DFT results

Calculations on RuNi (P4/mmm) with SevenNet-l3i5 (machine-learned potential) yield a volume of 12.3 Å³/atom.
With GGA-PBE, we obtain for BaNiIn4 (Pmma) a volume of 26.1 Å³/atom.
With AM05, we obtain for InBSb2 (Cm) a volume of 21.6 Å³/atom.
Experimentally, Sb2Se3 (Pnma) has a volume of 27.09 Å³/atom (diffraction). Calculations on rhombohedral antimony selenide with PBE+D3 yield a volume of 27.1 Å³/atom.
With PET-OMat-S (machine-learned potential), we obtain for TaNbSb2 (Cm) a volume of 21.6 Å³/atom.
Experimentally, unstrained NaNbO3 (Pbcm) has a volume of 11.92 Å³/atom (diffraction). With SevenNet-0 (machine-learned potential), we obtain for T1-phase sodium niobate (biaxially strained by -4.5% in the (001) plane) a volume of 11.5 Å³/atom.
Calculations on VPb3 (Pm-3n) with SevenNet-l3i5 (machine-learned potential) yield a volume of 27.1 Å³/atom.
Calculations on HfSnS2Se2 (P3m1) (at p = 1 GPa) with optB88-vdW yield a volume of 24.3 Å³/atom.
In experiments on ZrH (P42/mmc) at ambient pressure, the volume is 13.01 Å³/atom (diffraction). With GGA-PBE, we obtain for gamma-zirconium monohydride (at p = 6 GPa) a volume of 12.5 Å³/atom.
Calculations on HfZrNi6 (P-6m2) (biaxially strained by -1.5% in the (10-10) plane) with PET-OMat-S (machine-learned potential) yield a volume of 12.7 Å³/atom.
With r²SCAN+D3(BJ), we obtain for HfSnSSe3 (P3m1) (biaxially strained by -2% in the (0001) plane) a volume of 24.1 Å³/atom.
Calculations on ZrTaCSi (R3m) with MACE-MPA-0 (machine-learned potential) yield a volume of 15.0 Å³/atom.
With MACE-MPA-0 (machine-learned potential), we obtain for CrMoN2 (P-3m1) (biaxially strained by +0.5% in the (10-10) plane) a volume of 9.3 Å³/atom.
With GGA-PBEsol, we obtain for In2CO (P3m1) a volume of 16.3 Å³/atom.
With GGA-PBEsol, we obtain for ScV2N2Br (P-6m2) (+4.5% uniaxial strain along [1-100]) a volume of 13.0 Å³/atom.
Calculations on Ba2LuAg3O6 (P4/mmm) with GGA-PBEsol yield a volume of 16.5 Å³/atom.
As measured, MoIr (Pmma) has a volume of 14.64 Å³/atom (diffraction). Calculations on MoIr (R-3m) with PW91 yield a volume of 15.2 Å³/atom.
With CHGNet 0.3.0 (machine-learned potential), we obtain for ScInAl2N4 (P3m1) (biaxially strained by -1% in the (10-10) plane) a volume of 12.8 Å³/atom.
With GGA-PBEsol, we obtain for Sb2TiAlO6 (Pmm2) a volume of 12.1 Å³/atom.
With GGA-PBE, we obtain for Hf2Zr4C3N3 (C2/m) (biaxially strained by -2.4% in the (100) plane) a volume of 12.0 Å³/atom.
With PET-MAD-S 1.6+D3(BJ) (machine-learned potential), we obtain for YGa2N3 (P-3m1) a volume of 10.9 Å³/atom.
When unstrained LiF (Fm-3m) is measured, the volume is 8.17 Å³/atom (diffraction). Calculations on lithium fluoride (LiF) (Fm-3m) (biaxially strained by +1% in the (001) plane) with PET-OMAD-S (machine-learned potential) yield a volume of 8.1 Å³/atom.
With rev-vdW-DF2, we obtain for Ti3Nb (Amm2) (remark: doubtful: it relaxed to a cell whose proportions differ from the given one's by over 8%) a volume of 17.2 Å³/atom.
Calculations on PdNi5GeSi5 (Pmm2) with GGA-PBEsol yield a volume of 12.0 Å³/atom.
Calculations on NaLi2F3 (I4/mmm) with GGA-PBE yield a volume of 10.2 Å³/atom.
Calculations on Ni3Au3Sn2 (Pmm2) with GGA-PBE yield a volume of 16.5 Å³/atom.
Calculations on Sn3P4 (P63/m) with PET-OMat-S (machine-learned potential) yield a volume of 30.0 Å³/atom.
Calculations on MgGa2GeN4 (I-4) (biaxially strained by +1.5% in the (110) plane) with PET-MAD-S 1.6 (machine-learned potential) yield a volume of 11.8 Å³/atom.
With PET-OMat-S (machine-learned potential), we obtain for MgCuW2O8 (P2) a volume of 11.4 Å³/atom.
Calculations on Cd2TeSe (Cm) (+3% [010] uniaxial strain) with GGA-PBE yield a volume of 32.9 Å³/atom.
With PET-OMat-S (machine-learned potential), we obtain for BAlAsBi (R3m) a volume of 22.6 Å³/atom.
With GGA-PBEsol, we obtain for WMo6C7 (P-6m2) (at p = 2 GPa) a volume of 10.1 Å³/atom.